Simulation summary

Within r²SCAN+rVV10, La4PtSe2S in P2/m is found to have a DOS at the Fermi level of 0.58 per eV per atom.
Within r²SCAN, Ca4Bi6O13 in Amm2 is found to have a shear modulus of 29.0 GPa, a modulus of elasticity in tension of 75.6 GPa, a Poisson's ratio ν of 0.30, a mass per unit volume of 7.19 g/cc, a bulk modulus of 62.5 GPa and a universal anisotropy of 0.89.
Y3SnTe2 in Immm was studied in r²SCAN+rVV10, where its average volume per atom equals 29.4 Å^3/atom.
Within r²SCAN, MgIn2Ge in P4/mmm is found to have a DOS at the Fermi level of 0.42 per eV per atom.
Within r²SCAN+U shifted to the HSE06 gap, Mn7F18 in P-1 is found to have a zero-frequency electronic refractive index of 2.09, an ion-clamped dielectric constant of 4.36, a refractive index at a wavelength of 589 nm of 1.74, a zero-frequency electronic birefringence Δn(0) of 1.066, a birefringence value (Δn) at λ = 589 nm of 0.655 and an absorption threshold for vertical transitions at α = 1 μm⁻¹ of 0.74 eV.
Pd6Ag5Bi in Immm was studied in r²SCAN, where its unscreened free-carrier plasma energy ħω_p equals 4.83 eV, its unscreened plasma energy (minimum over polarisation directions) equals 4.27 eV, its localized surface plasmon resonance quality factor −ε1/ε2 at 633 nm equals 0.48, its solar absorptivity of the opaque material equals 35 %, its visible light transmittance of a 10 nm film equals 29 % and its spectral width of the indefinite-permittivity range equals 0.00 eV.
VRh5Zn2 in I4/mmm was studied in r²SCAN, where its magnetic moment per atom equals 0.00 Bohr magnetons per atom.
YPt3Zn2 in P6/mmm was studied in r²SCAN, where its CIELAB lightness L* equals 80, its CIELAB red-green coordinate a* equals 1, its yellowness (b*) equals -6 and its CIELAB chroma C* equals 6.
Within r²SCAN, Ni8RuPt2 in P-1 is found to have a local magnetic moment on Ru of 1.42 μB and a local magnetic moment on Pt of 0.40 μB.
Within r²SCAN, Hf3Cu2Zn9 in Immm is found to have a Re(ε) at 633 nm of -4.4 and an imaginary part of the dielectric function at 633 nm of 16.
Within r²SCAN, Ni6CuAl3 in P2_1/m is found to have an EFG Vzz (Cu) of 1.44 ×10²¹ V/m², an asymmetry parameter η of the Cu EFG tensor of 0.01, a magnitude of e²qQ/h at the Cu site of 7.64 MHz and a highest NQR transition frequency for Cu of 3.82 MHz.
Within r²SCAN+rVV10, K2AgIrCl6 in R-3 is found to have an EFG Vzz (Cl) of 20.6 ×10²¹ V/m², an asymmetry parameter η of the Cl EFG tensor of 0.03, a magnitude of e²qQ/h at the Cl site of 40.6 MHz and a highest NQR transition frequency for Cl of 20.3 MHz.
Within r²SCAN, Fe6NiRh5 in Immm is found to have a DOS at the Fermi level of 0.85 per eV per atom.
K3ZnH5 in I4/mcm was studied in r²SCAN, where its average volume per atom equals 17.2 Å^3/atom. In experiments on K3ZnH5 (I4/mcm), the volume is 17.83 Å³/atom (diffraction).
KBr7 in Cmcm was studied in r²SCAN+rVV10, where its calculated band gap Eg equals 1.26 eV.
Within r²SCAN+rVV10, C14H4N2O8Pb2 in C2/c is found to have a mh* (∥ b) of 1.9 m0, an effective mass of holes in the a direction of 3.2 m0 and an effective mass of holes along c* of 7.8 m0.